According to HSE06@PBE, tetragonal LaYAl₂O₆ (#121) (biaxially strained by +2.4% in the (001) plane, cell otherwise fixed) has a calculated lowest direct band-gap energy E_dir of 5.547 eV.
At the B3LYP level, monoclinic ordered Sn₀.₆Si₀.₄ (#8) shows a calculated lowest direct band-gap energy E_dir of 0.967 eV.
At the PBE+D2 level, orthorhombic Sn₂NF (#31) (-3% [100] uniaxial strain) (remark: doubtful) shows a calculated lowest direct band-gap energy E_dir of 0.384 eV.
At the r2SCAN meta-GGA level, rhombohedral LuGa₂AlS₆ (#146) shows a calculated lowest direct band-gap energy E_dir of 1.668 eV.
At the GW (G0W0 from PBE) level, KH2PO3S (Cm) (+3% biaxial strain in the (100) plane) shows a calculated lowest direct band-gap energy E_dir of 7.309 eV.
At the GW (G0W0 from PBEsol) level, trigonal ordered Na₁.₅Li₁.₅Sb (#156) shows a calculated lowest direct band-gap energy E_dir of 1.520 eV.
According to HSE06@PBE, orthorhombic Cd₂ZnSeTe₂ (#44) (shear strain of +6.75% between the [010] and [001] directions) has a calculated lowest direct band-gap energy E_dir of 1.438 eV.
At the GW (G0W0 from PBE) level, HfZr2TiO8 (C222) (-3% biaxial strain in the (001) plane) shows a calculated lowest direct band-gap energy E_dir of 4.653 eV.
At the PBE+D3 level, cubic gallium monoarsenide shows a calculated lowest direct band-gap energy E_dir of 0.226 eV. When it is measured, the band gap is 1.4 eV (300 K).
According to HSE06@PBE, tetragonal HfGeO₄ (hafnium germanate) (#115) has a calculated lowest direct band-gap energy E_dir of 2.317 eV.
According to LAK, PbSb2Te4 (R-3m) has a calculated lowest direct band-gap energy E_dir of 0.542 eV.
At the GLLB-SC level, Cu2Se (R-3m) (on the lattice of Cu2S) shows a calculated lowest direct band-gap energy E_dir of 2.289 eV. Experiment gives unstrained Cu2Se (α, Fm-3m) a band gap of 1.25 eV.
At the GW (G0W0 from PBE) level, rutile (titanium(IV) oxide) shows a calculated lowest direct band-gap energy E_dir of 3.170 eV. Experimentally, it has a smallest direct gap of 3.2 eV (rutile).
According to B3LYP, trigonal ordered In₀.₅Al₀.₅N (#156) (pressurized to 4.5 GPa) has a calculated lowest direct band-gap energy E_dir of 2.524 eV. When In0.5Al0.5N (alloy, wurtzite, P63mc) is measured, the optical gap is 2.56 eV (film, sputtered on sapphire, degenerate n-type 10^20-10^21 cm-3, Burstein-Moss shifted).
According to HSE06 hybrid DFT, cubic MgY₂S₄ (#227) (same cell size and shape as MgSc₂S₄) has a calculated lowest direct band-gap energy E_dir of 2.535 eV.
According to HSE06 hybrid DFT, monoclinic Ta₃VO₁₀ (#6) has a calculated lowest direct band-gap energy E_dir of 2.574 eV.
At the PBEsol+D3(BJ) level, Ga2AlB3N6 (Amm2) (at 6 GPa) shows a calculated lowest direct band-gap energy E_dir of 2.326 eV.
At the PBE0 level, cubic ordered SrSe₀.₂₅S₀.₇₅ (#221) shows a calculated lowest direct band-gap energy E_dir of 3.977 eV.
At the GW (G0W0 from PBE) level, rhombohedral ordered GeS₀.₅Se₀.₅ (#166) (remark: doubtful: the gap is so narrow that the bands may be crossed or inverted) shows a calculated lowest direct band-gap energy E_dir of 0.029 eV. In the lab, GeS0.5Se0.5 (alloy, Pnma) shows a smallest direct gap of 1.38 eV (polarised absorption and photoreflectance).
According to GW (G0W0 from PBE), A-type yttrium sesquioxide (ε_biax = +1% in the (0001) plane) has a calculated lowest direct band-gap energy E_dir of 5.759 eV. Experimentally, unstrained Y2O3 (Ia-3) has a band gap of 5.6 eV (approximate).
At the mBJ level, monoclinic La₃Al₃N₂O₆ (#8) (+3% strain along the [010] axis, no transverse cell relaxation) shows a calculated lowest direct band-gap energy E_dir of 3.402 eV.
According to DFT (PBE), CuPt-ordered GaP₀.₅As₀.₅ (-2% [112̄0] uniaxial strain) has a calculated lowest direct band-gap energy E_dir of 0.673 eV. In experiments on GaP0.5As0.5 (alloy, F-43m), the smallest direct gap is 2.04 eV (polycrystal, 1e+17 carriers per cm³, 300 K, electroreflectance).
According to DFT (PBE), rhombohedral MgInAlO₄ (#160) has a calculated lowest direct band-gap energy E_dir of 2.898 eV.
At the GW (G0W0 from PBE) level, hexagonal WSeTe (#186) (-1% [112̄0] uniaxial strain) shows a calculated lowest direct band-gap energy E_dir of 1.772 eV.
At the r2SCAN+SOC level, tetragonal ordered Sr₀.₅Ca₀.₅WO₄ (#82) (pressurized to 15 GPa) shows a calculated lowest direct band-gap energy E_dir of 4.688 eV.
According to DFT (PBE), monoclinic Cu₂CdSnO₄ (#12) (ε_biax = +0.75% in the (001) plane) (remark: doubtful: the gap is so narrow that the bands may be crossed or inverted) has a calculated lowest direct band-gap energy E_dir of 0.275 eV.
According to PBE0, Mg2SeS (P4/mmm) has a calculated lowest direct band-gap energy E_dir of 3.930 eV.
At the GLLB-SC level, trigonal ordered In₀.₅Al₀.₅Sb (#156) (+0.75% [112̄0] uniaxial strain) shows a calculated lowest direct band-gap energy E_dir of 0.847 eV.
At the rev-vdW-DF2 level, WMoSe4 (P-6m2) (+0.8% biaxial strain in the (0001) plane) shows a calculated lowest direct band-gap energy E_dir of 1.209 eV. As measured, unstrained WMoSe4 (alloy, P63/mmc) has a smallest direct gap of 1.56 eV (optical absorption at room temperature).
At the B3LYP level, wurtzite magnesium monoxide shows a calculated lowest direct band-gap energy E_dir of 5.593 eV. Experiment gives MgO (rock-salt, Fm-3m) a band gap of 7.8 eV (approximate).
At the GW (G0W0 from PBEsol) level, wurtzite indium monophosphide (-0.8% [11̄00] uniaxial strain) shows a calculated lowest direct band-gap energy E_dir of 1.187 eV. When InP (P63mc) is measured, the band gap is 1.42 eV (nanostructure, 300 K, photoluminescence).
According to HSE06@PBE, orthorhombic magnesium germanium nitride (#33) (ε_biax = -2.25% in the (001) plane) has a calculated lowest direct band-gap energy E_dir of 4.098 eV. Measurements on MgGeN2 (Pna21) find a band gap of 4.28 eV (film, optical transmittance).